Ru3RhCo2Al6 (space group Cmmm, #65) ((001) biaxial strain, ε = +0.8%) was studied in PET-OMat-S (machine-learned potential), where its volume equals 13.1 Å³/atom.
Al2ScN3 (space group P3m1) was studied in DFT-r2SCAN, where its volume equals 11.7 Å³/atom.
When WO3 (P4/ncc) is measured, the volume is 13.74 Å³/atom (diffraction). Within PET-OMAD-S (machine-learned potential), tetragonal WO3 (space group P4/ncc, #130) is found to have a volume of 13.7 Å³/atom.
In experiments on LiPt3B (P-62m), the volume is 13.63 Å³/atom (diffraction). Within DFT-PBEsol, LiPt3B (space group P6/mmm, #191) is found to have a volume of 14.1 Å³/atom.
Within GFN1-xTB (tight binding), SnSi4Ge5 (space group Imm2, #44) is found to have a volume of 24.0 Å³/atom.
Within DFT-PBEsol, InGaNAs (space group P3m1, #156) (+2% strain applied along the [0001] axis) is found to have a volume of 19.0 Å³/atom.
When unstrained Fe2O3 (R-3c) is measured, the volume is 10.06 Å³/atom (diffraction). Fe2O3 (space group R-3c, #167) (+2% strain applied along the [11-20] axis) was studied in CHGNet 0.3.0 (machine-learned potential), where its volume equals 10.7 Å³/atom.
SnGeSeTe (space group Pm) was studied in r2SCAN+rVV10, where its volume equals 27.9 Å³/atom.
Within EAM (force field), Ag3CuAl8 (space group C222) (-0.8% biaxial strain in the (001) plane) is found to have a volume of 17.8 Å³/atom.
In the lab, unstrained AlAs (F-43m) shows a volume of 22.67 Å³/atom (diffraction). wurtzite AlAs (-2.4% strain applied along the [11-20] axis) was studied in PET-MAD-S 1.6 (machine-learned potential), where its volume equals 22.6 Å³/atom.
Within DFT-r2SCAN, Hf3TiN4 (space group Pm-3m, #221) ((001) biaxial strain, ε = +3%) is found to have a volume of 11.6 Å³/atom.
CuPt-ordered Ga2PAs was studied in DFT-PBE, where its volume equals 22.2 Å³/atom.